Compound, Space group, Case, Theory, Remark, Result, expt.
Nb2WCN2, #156, -, PBEsol, doubtful, phonon-limited in-plane resistivity ρab at 300 K 29.09 μΩ-cm; phonon-limited resistivity along the c axis at 300 K 89.48 μΩ-cm; electron-phonon coupling strength λ 0.157; electron MFP at 300 K 11.73 nm, -
ZrWN, #156, -, PBEsol, doubtful, phonon-limited in-plane resistivity ρab at 300 K 20.71 μΩ-cm; phonon-limited resistivity along the c axis at 300 K 15.84 μΩ-cm; electron-phonon coupling strength λ 0.420; electron MFP at 300 K 7.312 nm, -
fluorite-type cobalt disilicide, #225, uniaxial [001] strain of -2%, PBEsol, -, phonon-limited in-plane resistivity ρab at 300 K 8.887 μΩ-cm; phonon-limited resistivity along the c axis at 300 K 9.417 μΩ-cm; electron-phonon coupling strength λ 0.378; electron MFP at 300 K 10.82 nm, "unstrained CoSi2 (Fm-3m): resistivity 15 μΩ cm (single crystal, 298 K, high residual resistivity from defects); unstrained CoSi2 (fluorite, Fm-3m): resistivity 15 μΩ cm (298 K, approximate)"
WMoAgAl5, #123, cell parameters taken from WMoCuAl5, PBEsol, -, phonon-limited in-plane resistivity ρab at 300 K 34.79 μΩ-cm; phonon-limited resistivity along the c axis at 300 K 21.54 μΩ-cm; electron-phonon coupling strength λ 0.187; electron MFP at 300 K 22.38 nm, -
LaCuSi, #194, -, PBEsol, -, phonon-limited in-plane resistivity ρab at 300 K 37.07 μΩ-cm; phonon-limited resistivity along the c axis at 300 K 147.8 μΩ-cm; electron-phonon coupling strength λ 0.271; electron MFP at 300 K 8.229 nm, -
AlB2-type niobium diboride, -, uniaxial [0001] strain of -1%, r2SCAN, -, phonon-limited in-plane resistivity ρab at 300 K 9.519 μΩ-cm; phonon-limited resistivity along the c axis at 300 K 8.912 μΩ-cm; electron-phonon coupling strength λ 0.760; electron MFP at 300 K 7.197 nm, "unstrained NbB2 (AlB2 type, P6/mmm): resistivity 32 μΩ cm (298 K); unstrained NbB2 (P6/mmm): electron–phonon coupling constant 0.36 (polycrystal, by McMillan's formula, McMillan formula from calorimetric Tc and Debye temperature)"
shandite-type Ni3Sn2S2, R-3m, -0.75% biaxial strain in the (0001) plane, PBEsol, -, phonon-limited in-plane resistivity ρab at 300 K 33.48 μΩ-cm; phonon-limited resistivity along the c axis at 300 K 77.13 μΩ-cm; electron-phonon coupling strength λ 0.397; electron MFP at 300 K 5.791 nm, "unstrained Ni3Sn2S2 (R-3m): resistivity 40 μΩ cm (polycrystal, 98% dense, 300 K, Linseis LSR3-800)"
Li5Zn2, R-3m, on the lattice of Li5Sn2, PBEsol, -, phonon-limited in-plane resistivity ρab at 300 K 29.73 μΩ-cm; phonon-limited resistivity along the c axis at 300 K 22.88 μΩ-cm; electron-phonon coupling strength λ 0.881; electron MFP at 300 K 4.150 nm, -
α-aluminum, -, "+1.6% (111) biaxial strain, out-of-plane dimension fixed", r2SCAN, -, phonon-limited in-plane resistivity ρab at 300 K 2.374 μΩ-cm; phonon-limited resistivity along the c axis at 300 K 2.473 μΩ-cm; electron-phonon coupling strength λ 0.418; electron MFP at 300 K 23.87 nm, "unstrained Al (Fm-3m): electron–phonon coupling constant 0.38 (by McMillan's formula); unstrained Al (fcc, Fm-3m): resistivity 2.82 μΩ cm (293 K), resistivity 2.7 μΩ cm (298 K)"
4H-silver, -, -, PBEsol, -, phonon-limited in-plane resistivity ρab at 300 K 1.913 μΩ-cm; phonon-limited resistivity along the c axis at 300 K 1.774 μΩ-cm; electron-phonon coupling strength λ 0.136; electron MFP at 300 K 47.26 nm, "Ag (Fm-3m): resistivity 1.63 μΩ cm (bulk), resistivity 1.63 μΩ cm (293 K), electron–phonon coupling constant 0.13 (recommended thermodynamic lambda)"
LiAg, P-6m2, on the lattice of LiPt, PBEsol, doubtful, phonon-limited in-plane resistivity ρab at 300 K 4.971 μΩ-cm; electron-phonon coupling strength λ 0.301; electron MFP at 300 K 16.21 nm, -
α-zirconium, #194, -, PBEsol, -, phonon-limited in-plane resistivity ρab at 300 K 53.95 μΩ-cm; phonon-limited resistivity along the c axis at 300 K 43.94 μΩ-cm; electron-phonon coupling strength λ 0.732; electron MFP at 300 K 3.067 nm, "resistivity 42.4 μΩ cm (hexagonal, 293 K), resistivity 41.7 μΩ cm (273 K), electron–phonon coupling constant 0.41 (hcp)"
211 MAX phase Nb2AlC, -, -, PBEsol, -, phonon-limited in-plane resistivity ρab at 300 K 12.04 μΩ-cm; phonon-limited resistivity along the c axis at 300 K 56.41 μΩ-cm; electron-phonon coupling strength λ 0.357; electron MFP at 300 K 8.883 nm, "resistivity 29.4 μΩ cm (ceramic), resistivity 39 μΩ cm (295 K)"
hcp lithium, -, -, r2SCAN, -, phonon-limited in-plane resistivity ρab at 300 K 9.257 μΩ-cm; phonon-limited resistivity along the c axis at 300 K 8.764 μΩ-cm; electron-phonon coupling strength λ 0.363; electron MFP at 300 K 11.69 nm, "Li (Im-3m): resistivity 8.55 μΩ cm (DC); Li (bcc, Im-3m): resistivity 9.28 μΩ cm (293 K); Li (phase not stated): electron–phonon coupling constant 0.41 (empirical, from tunnelling, Tc and specific heat)"
Nb2SC MAX phase, -, -, PBEsol, -, phonon-limited in-plane resistivity ρab at 300 K 21.89 μΩ-cm; phonon-limited resistivity along the c axis at 300 K 66.14 μΩ-cm; electron-phonon coupling strength λ 0.650; electron MFP at 300 K 4.649 nm, -
SrZn5, #191, cell parameters taken from SrAg5, PBEsol, -, phonon-limited in-plane resistivity ρab at 300 K 39.02 μΩ-cm; phonon-limited resistivity along the c axis at 300 K 24.52 μΩ-cm; electron-phonon coupling strength λ 0.938; electron MFP at 300 K 4.360 nm, -
Ti (titanium), #225, (111)-plane biaxial strain: -0.8%, PBEsol, -, phonon-limited in-plane resistivity ρab at 300 K 35.68 μΩ-cm; phonon-limited resistivity along the c axis at 300 K 35.16 μΩ-cm; electron-phonon coupling strength λ 1.223; electron MFP at 300 K 1.634 nm, "unstrained Ti (hcp (α), P63/mmc): resistivity 46.9 μΩ cm (single crystal, in the basal plane, 300 K); unstrained Ti (hcp, P63/mmc): electron–phonon coupling constant 0.38; unstrained Ti (hexagonal, P63/mmc): resistivity 48 μΩ cm (single crystal, along c, 298 K)"
TiTaNb2, P4mm, on the lattice of TiTaMo2, r2SCAN, doubtful, phonon-limited in-plane resistivity ρab at 300 K 35.20 μΩ-cm; phonon-limited resistivity along the c axis at 300 K 52.75 μΩ-cm; electron-phonon coupling strength λ 1.834; electron MFP at 300 K 1.423 nm, -
Ti2CGe MAX phase, -, at p = 9 GPa, PBEsol, -, phonon-limited in-plane resistivity ρab at 300 K 12.49 μΩ-cm; phonon-limited resistivity along the c axis at 300 K 13.55 μΩ-cm; electron-phonon coupling strength λ 0.264; electron MFP at 300 K 10.90 nm, "Ti2CGe (211 MAX phase, P63/mmc) at ambient pressure: resistivity 30 μΩ cm (300 K)"
TiZr2NbN4, #187, cell parameters taken from HfZr2NbN4, PBEsol, -, phonon-limited in-plane resistivity ρab at 300 K 101.6 μΩ-cm; phonon-limited resistivity along the c axis at 300 K 25.52 μΩ-cm; electron-phonon coupling strength λ 0.729; electron MFP at 300 K 3.043 nm, -
TiVGe2, P4/mmm, -, r2SCAN, -, phonon-limited in-plane resistivity ρab at 300 K 108.7 μΩ-cm; phonon-limited resistivity along the c axis at 300 K 69.03 μΩ-cm; electron-phonon coupling strength λ 0.882; electron MFP at 300 K 1.732 nm, -
Pt2Al3, #164, at p = 5 GPa, PBEsol, -, phonon-limited in-plane resistivity ρab at 300 K 4.878 μΩ-cm; phonon-limited resistivity along the c axis at 300 K 8.573 μΩ-cm; electron-phonon coupling strength λ 0.160; electron MFP at 300 K 31.51 nm, -
Be, P63/mmc, +1.2% uniaxial strain along [0001], PBEsol, doubtful, phonon-limited in-plane resistivity ρab at 300 K 3.271 μΩ-cm; electron-phonon coupling strength λ 0.161, "unstrained Be (P63/mmc): resistivity 3.21 μΩ cm (in the basal plane, 293 K, critical evaluation of published data), electron–phonon coupling constant 0.23 (by McMillan's formula)"
bcc tantalum, -, (001)-plane biaxial strain: +1%, PBEsol, -, phonon-limited in-plane resistivity ρab at 300 K 13.23 μΩ-cm; phonon-limited resistivity along the c axis at 300 K 12.58 μΩ-cm; electron-phonon coupling strength λ 0.959; electron MFP at 300 K 3.581 nm, "unstrained Ta (Im-3m): resistivity 12.3 μΩ cm (298 K, electrical conductivity), electron–phonon coupling constant 0.7 (empirical, from tunnelling and Tc data); unstrained Ta (body-centered cubic, Im-3m): resistivity 13.5 μΩ cm (293 K)"
Au2PdIn, P3m1, -, PBEsol, doubtful, phonon-limited in-plane resistivity ρab at 300 K 12.14 μΩ-cm; electron-phonon coupling strength λ 0.384; electron MFP at 300 K 10.04 nm, -
AlB2-type vanadium diboride, #191, at p = 5 GPa, r2SCAN, -, phonon-limited in-plane resistivity ρab at 300 K 8.562 μΩ-cm; phonon-limited resistivity along the c axis at 300 K 6.029 μΩ-cm; electron-phonon coupling strength λ 0.310; electron MFP at 300 K 10.11 nm, "VB2 (AlB2 type, P6/mmm) at ambient pressure: resistivity 23 μΩ cm; VB2 (P6/mmm) at ambient pressure: resistivity 13 μΩ cm (295 K, handbook value)"
Ti2ZrC3, #139, -, PBEsol, -, phonon-limited in-plane resistivity ρab at 300 K 22.65 μΩ-cm; phonon-limited resistivity along the c axis at 300 K 19.63 μΩ-cm; electron-phonon coupling strength λ 0.196; electron MFP at 300 K 17.92 nm, -
Ti2CN, #123, -, r2SCAN, -, phonon-limited in-plane resistivity ρab at 300 K 16.54 μΩ-cm; phonon-limited resistivity along the c axis at 300 K 14.20 μΩ-cm; electron-phonon coupling strength λ 0.490; electron MFP at 300 K 6.600 nm, -
hcp magnesium, -, (0001)-plane biaxial strain: +3%, r2SCAN, -, phonon-limited in-plane resistivity ρab at 300 K 4.715 μΩ-cm; phonon-limited resistivity along the c axis at 300 K 4.720 μΩ-cm; electron-phonon coupling strength λ 0.260; electron MFP at 300 K 24.29 nm, "unstrained Mg (P63/mmc): electron–phonon coupling constant 0.35; unstrained Mg (hcp, P63/mmc): resistivity 4.48 μΩ cm (in the basal plane, 298 K), resistivity 3.78 μΩ cm (single crystal, along c)"
BaSi4, #139, cell parameters taken from BaAl4, PBEsol, -, phonon-limited in-plane resistivity ρab at 300 K 17.22 μΩ-cm; phonon-limited resistivity along the c axis at 300 K 88.54 μΩ-cm; electron-phonon coupling strength λ 1.005; electron MFP at 300 K 4.858 nm, -
CuAl3, #139, -, PBEsol, -, phonon-limited in-plane resistivity ρab at 300 K 4.576 μΩ-cm; phonon-limited resistivity along the c axis at 300 K 5.306 μΩ-cm; electron-phonon coupling strength λ 0.434; electron MFP at 300 K 13.33 nm, -
fcc calcium, -, (111)-plane biaxial strain: -1%, PBEsol, -, phonon-limited in-plane resistivity ρab at 300 K 10.31 μΩ-cm; phonon-limited resistivity along the c axis at 300 K 10.38 μΩ-cm; electron MFP at 300 K 15.45 nm, "unstrained Ca (Fm-3m): resistivity 3.6 μΩ cm (273 K), resistivity 3.43 μΩ cm (293 K)"